Calculated properties

At the SCAN+rVV10 level, Ir2Pt in P-3m1 shows a volume of 13.9 Å³ per atom.
At the DFT (PBEsol) level, PbMoO4 in P213 shows a volume of 16.4 Å³ per atom. In experiments on PbMoO4 (I41/a), the volume is 14.90 Å³/atom (diffraction).
According to DFT (PBEsol), Sn2Au2InPd in R3m has an enthalpy of formation of -0.20 eV/atom.
According to DFT (PBEsol), hexagonal lithium peroxide in P63/mmc (remark: without LO-TO splitting) has a highest phonon wavenumber at q = 0 (without LO–TO splitting) of 825 1/cm. Measurements on it find a highest zone-centre phonon of 788 cm⁻¹ (powder, Raman).
At the r²SCAN+D4 level, aluminum arsenide (+1% isotropic strain within the (111) plane) shows a lowest q = 0 optical phonon frequency ν_opt (minus sign if imaginary) of 353.9 1/cm, an average ε∞ of 8.238, a directionally averaged long-wavelength refractive index of 2.870 and a birefringence (ne − no) of -0.021. Experimentally, unstrained AlAs (F-43m) has a refractive index of 3.18 (near band-gap wavelength). Experimentally, unstrained AlAs (zinc-blende, F-43m) has an electronic permittivity of 8.2.
According to hybrid DFT (HSE06), ordered Ni2Ge0.5Si0.5 in P4/mmm has an enthalpy of formation of -0.27 eV/atom.
According to hybrid DFT (HSE06), MoTi5 in Cmmm has a volume of 16.8 Å³ per atom.
According to MS1, Rh4MnTa3 in I4/mmm has a net spin moment of 0.42 μB per atom.
At the hybrid DFT (HSE06) level, LaNiPdAs2 in I-4m2 (+1% biaxial strain in the (110) plane) shows a volume of 18.4 Å³ per atom.
At the hybrid DFT (HSE06) level, InPtRhZr in I-4m2 shows an electronic density of states near the Fermi level (within about 0.2 eV) of 0.131 states/eV per atom.
At the TM level, ordered NbSi0.75Ge0.25S in I-42m shows an electronic density of states near the Fermi level (within about 0.4 eV) of 0.463 states/eV per atom.
At the LDA+SOC level, silicon diselenide in I-42d shows a theoretical direct band gap of 2.307 eV.